Cu$_2$Ag$_3$Au$_2$ in Cmmm, no. 65 was studied in EAM (force field), where its cell volume per atom equals 15.6 A^3/atom.

Within PBEsol+U, CrLaF$_6$ in Fm$\bar{3}$m, no. 225 is found to have a cell volume per atom of 19.0 A^3/atom.

Within PBEsol, Al$_2$PSb in Pmc2$_1$, no. 26 is found to have a cell volume per atom of 24.5 A^3/atom.

Sr2Pd4As3 in I-4m2 was studied in PBEsol, where its cell volume per atom equals 20.2 A^3/atom.

Al$_{12}$NiCu in R$\bar{3}$, no. 148 was studied in TM, where its cell volume per atom equals 14.8 A^3/atom.

Within r2SCAN+D3(BJ), SbSe$_2$ in P$\bar{3}$m1, no. 164 is found to have a cell volume per atom of 26.3 A^3/atom.

MgCaSrAsSb in Cmc2$_1$, no. 36 was studied in r2SCAN, where its cell volume per atom equals 29.6 A^3/atom.

Within PBEsol, Hf4NbW3C6 in P1 is found to have a cell volume per atom of 12.6 A^3/atom.

MgLa2IrO6 in P21/c was studied in MACE-MPA-0 (machine-learned potential), where its cell volume per atom equals 12.8 A^3/atom.

Ag$_4$Y$_4$Se$_3$STe$_4$ in Pm, no. 6 was studied in r2SCAN, where its cell volume per atom equals 26.9 A^3/atom.

Fe4Pt4Ni in I4/mmm was studied in PBEsol, where its cell volume per atom equals 13.1 A^3/atom.

Within MACE-MPA-0 (machine-learned potential), TiHfSe$_4$ in Imma, no. 74 is found to have a cell volume per atom of 24.6 A^3/atom.

Within rev-vdW-DF2, Si$_2$Se in P2$_1$/m, no. 11 (remark: doubtful: it relaxed to a cell whose proportions differ from the given one's by over 8%) is found to have a cell volume per atom of 22.9 A^3/atom.

Within MACE-MPA-0 (machine-learned potential), NiSiGe in P4/mmm, no. 123 is found to have a cell volume per atom of 14.8 A^3/atom.

Within rigid-ion Morse (force field), MnMg$_3$O$_4$ in I4/mmm, no. 139 (remark: not the ground state) is found to have a cell volume per atom of 9.9 A^3/atom.

Sc4SiGeO10 in I-4m2 was studied in PBEsol, where its cell volume per atom equals 12.7 A^3/atom.

Within LDA, Ag$_2$ZnMg$_3$F$_{10}$ in Cm, no. 8 is found to have a cell volume per atom of 12.0 A^3/atom.

Within SevenNet-l3i5 (machine-learned potential), NbTi$_3$ in Amm2, no. 38 (remark: doubtful: it relaxed to a cell whose proportions differ from the given one's by over 8%) is found to have a cell volume per atom of 17.4 A^3/atom.

Within PBEsol, MgCd2SSe2 in Imm2 is found to have a cell volume per atom of 26.2 A^3/atom.

Within r2SCAN, AlCd$_2$AgS$_4$ in Ama2, no. 40 is found to have a cell volume per atom of 23.3 A^3/atom.

Within PET-OMat-S (machine-learned potential), TiNb11 in P2/m is found to have a cell volume per atom of 18.2 A^3/atom.

Cd$_2$Sn$_4$Te$_3$S$_3$ in Amm2, no. 38 was studied in LDA, where its cell volume per atom equals 25.7 A^3/atom.

NiSc in Pm$\bar{3}$m, no. 221 was studied in LDA, where its cell volume per atom equals 14.6 A^3/atom. As measured, NiSc (Pm-3m) has a volume of 15.94 Å³/atom (diffraction).

Pb3Hg3SeTeS4 in Cm was studied in PBEsol, where its cell volume per atom equals 28.4 A^3/atom.

Within HSE06, Sc$_2$LuMg$_3$N$_3$O$_3$ in C2/m, no. 12 is found to have a cell volume per atom of 11.0 A^3/atom.

Within rev-vdW-DF2, Sn$_2$SiGeS$_4$Se$_4$ in P1, no. 1 is found to have a cell volume per atom of 22.7 A^3/atom.

PbHgSSe in P2/m, no. 10 was studied in MACE-MPA-0 (machine-learned potential), where its cell volume per atom equals 36.0 A^3/atom.

Tl$_3$ClBr$_2$ in P$\bar{3}$m1, no. 164 was studied in PBEsol, where its cell volume per atom equals 34.0 A^3/atom.

HfZrMo in I4mm was studied in r2SCAN+SOC, where its cell volume per atom equals 20.0 A^3/atom.

La$_2$RbCsO$_4$ in P$\bar{6}$m2, no. 187 was studied in SevenNet-l3i5 (machine-learned potential), where its cell volume per atom equals 20.8 A^3/atom.

Within HSE06, CdK$_2$SiTe$_4$ in I$\bar{4}$2m, no. 121 is found to have a cell volume per atom of 34.0 A^3/atom.

Within PBEsol, Ag$_3$CuSb$_4$ in Cm, no. 8 is found to have a cell volume per atom of 21.0 A^3/atom.